## α-Li2IrO3 in C2/m
r²SCAN+rVV10 results
remark: without LO-TO splitting
maximum zone-center phonon frequency (no LO-TO splitting): 631 1/cm
experimental value: highest zone-centre phonon 640 cm⁻¹ (powder, micro-Raman)

## BiITe in P3m1
r²SCAN+rVV10, harmonic results
remark: without LO-TO splitting
maximum zone-center phonon frequency (no LO-TO splitting): 153 1/cm
experimental value: highest zone-centre phonon 150 cm⁻¹ (trigonal layered ambient-pressure phase, single crystal, polarised Raman spectroscopy)

## skutterudite As3Co
PBE+U results
remark: without LO-TO splitting
maximum zone-center phonon frequency (no LO-TO splitting): 311 1/cm

## AlN in F-43m
vdW-DF-cx results
remark: without LO-TO splitting
maximum zone-center phonon frequency (no LO-TO splitting): 651 1/cm
experimental value: AlN (F-43m): highest zone-centre phonon 646 cm⁻¹ (film, infrared spectroscopic ellipsometry)